Computed values

Li3CuS2 (Ibam)
functional: PBE
density: 2.53 g/cm³
energy above competing phases: -4 meV/atom
cohesive energy: 3.47 eV/atom

CsAgSc$_2$S$_4$ (R$\bar{3}$m)
functional: r2SCAN+rVV10
formation energy: -1.71 eV/atom

Ba$_2$FeH$_6$ (Fm$\bar{3}$m)
functional: r²SCAN
density: 4.62 g/cm³
energy above competing phases: -119 meV/atom
cohesive energy: 3.07 eV/atom

Tl$_3$VO$_4$ (I$\bar{4}$2m)
functional: r2SCAN+rVV10
volume: 20.5 Å³/atom

double perovskite Lu$_2$CoMnO$_6$
functional: r2SCAN+U
largest atomic moment: 2.72 μB
magnetisation: 0.66 T
lead of parallel spins over the best other order: 3 meV per magnetic atom
measured: saturation moment per atom 0.6 μB (monoclinic double perovskite, ceramic, in a saturating field, 0.5 K, pulsed-field extraction magnetometry)

Sr$_2$CuAlO$_4$ (Fmm2)
functional: HSE06
theoretical least direct gap: 4.05 eV

CsCl-type LiHg
functional: PBE
theoretical band gap: 0.00 eV

Cs$_2$HfF$_6$ (P$\bar{3}$m1)
functional: PBEsol
formation energy: -3.45 eV/atom

SrPtCd (Pnma)
functional: r²SCAN
magnetic moment: 0.00 μB/atom

LiTaOF$_4$ (C2)
functional: r2SCAN+rVV10
magnetic moment: 0.00 μB/atom

Cs$_2$NaTlBr$_6$ (Fm$\bar{3}$m)
functional: r2SCAN+rVV10
volume: 34.7 Å³/atom

Ta$_9$C$_3$H$_8$ (P3m1)
functional: r²SCAN
magnetic moment: 0.00 μB/atom